Calculated properties

Within PBEsol, PVO₄ (I4₁/amd) is found to have an electronic density of states near the Fermi level (within about 0.4 eV) of 0.375 states/eV per atom, a spin polarization near the Fermi level of 100 % and a largest atomic spin magnetic moment of 1.712 μ_B. When PVO4 (Cmcm) is measured, the ordered moment is 0.8 μB (for V, 2 K, neutron powder diffraction).